{"compound": "BeCdGe2As4", "space_group": "I-4", "method": "PBEsol", "aggregate compressional wave velocity VP [km/s]": 4.751, "transverse wave speed cT in a polycrystalline solid [km/s]": 2.697, "Debye temperature from elastic constants [K]": 317.4}
{"compound": "monoclinic Ge5Si", "space_group": "P21, #4", "method": "PBEsol", "aggregate compressional wave velocity VP [km/s]": 4.875, "transverse wave speed cT in a polycrystalline solid [km/s]": 3.024, "Debye temperature from elastic constants [K]": 366.4}
{"compound": "rhombohedral W3P2N", "space_group": "R32, #155", "method": "PBEsol", "aggregate compressional wave velocity VP [km/s]": 5.566, "transverse wave speed cT in a polycrystalline solid [km/s]": 2.711, "Debye temperature from elastic constants [K]": 386.0}
{"compound": "Hf2Ta4SiGe3", "space_group": "Amm2", "method": "PBEsol", "aggregate compressional wave velocity VP [km/s]": 5.065, "transverse wave speed cT in a polycrystalline solid [km/s]": 2.924, "Debye temperature from elastic constants [K]": 378.8}
{"compound": "orthorhombic CoPdNi4", "space_group": "Cmmm, #65", "method": "PBEsol", "aggregate compressional wave velocity VP [km/s]": 6.060, "transverse wave speed cT in a polycrystalline solid [km/s]": 3.251, "Debye temperature from elastic constants [K]": 483.5}
{"compound": "trigonal Zr3TaW8", "space_group": "P3m1, #156", "method": "PBEsol", "aggregate compressional wave velocity VP [km/s]": 4.870, "transverse wave speed cT in a polycrystalline solid [km/s]": 2.428, "Debye temperature from elastic constants [K]": 310.2}
{"compound": "cubic Rb3SF", "space_group": "Pm-3m, #221", "method": "PBEsol", "aggregate compressional wave velocity VP [km/s]": 3.399, "transverse wave speed cT in a polycrystalline solid [km/s]": 1.909, "Debye temperature from elastic constants [K]": 205.3}
{"compound": "SrY2O4", "space_group": "Fd-3m", "method": "MACE-MPA-0 (machine-learned potential)", "aggregate compressional wave velocity VP [km/s]": 5.897, "transverse wave speed cT in a polycrystalline solid [km/s]": 2.972, "Debye temperature from elastic constants [K]": 385.1, "observed": "SrY2O4 (Pnma): longitudinal speed of sound 6.175 km/s (polycrystal, 99% dense, ultrasonic pulse-echo), transverse speed of sound 3.479 km/s (polycrystal, 99% dense, ultrasonic pulse-echo), Debye temperature 471 K (ceramic, from elastic constants, 98.8% dense, sound velocity)"}